Simulation summary

Ti2Sn3O10 [Cmmm] was studied in MACE-MPA-0 (machine-learned potential), where its volume per atom equals 12 Å³ per atom.
Within r2SCAN, ordered ZnS0.625Se0.375 [P3m1] (uniaxially strained by +2% along [1-100]) is found to have a lattice parameter a of 3.931 angstrom, a c of 25.33 angstrom, a crystal density of 4.571 g/cm3, a mean distance to the closest neighbouring atom of 2.360 angstrom, a shortest Se–neighbor distance in the first coordination shell of 2.417 angstrom and a longest center-to-vertex distance in the Se coordination polyhedron of 2.458 angstrom.
AlB2-type TiB2 was studied in PBE, where its volume per atom equals 9 Å³ per atom. In experiments on TiB2 (P6/mmm), the volume is 8.55 Å³/atom (diffraction).
PbSn4Te5 [I4/mmm] (+1% uniaxial strain along [100]) was studied in PBEsol, where its c equals 31.59 angstrom, its crystal density equals 6.909 g/cm3, its mean distance to the closest neighbouring atom equals 3.141 angstrom, its shortest Sn–neighbor distance in the first coordination shell equals 3.127 angstrom, its longest center-to-vertex distance in the Sn coordination polyhedron equals 3.170 angstrom and its mean lateral strain ε_lat equals -0.305 %.